Simulation summary

When CsRbK₂O₄ [C2] is calculated with SCAN+rVV10, the volume per atom is 21 A^3/atom.

We ran DFT-PBEsol on B20 nickel monosilicide (-3% biaxial strain in the (001) plane, other dimensions held) (remark: without LO-TO splitting) and found that its highest phonon wavenumber at q = 0 (without LO–TO splitting) is 434 cm⁻¹. In experiments on NiSi (Pnma), the highest zone-centre phonon is 398 cm⁻¹ (film, Raman scattering at room temperature).

We ran SevenNet-l3i5 (machine-learned potential) on Ga2TaAsO8 [Cmmm] and found that its minimum optical phonon frequency ω_min at the Γ point (imaginary modes negative) is 72.55 cm⁻¹.

When LaNi₄Ge [Cmmm] is calculated with DFT-PBEsol, the incompressibility is 149 GPa.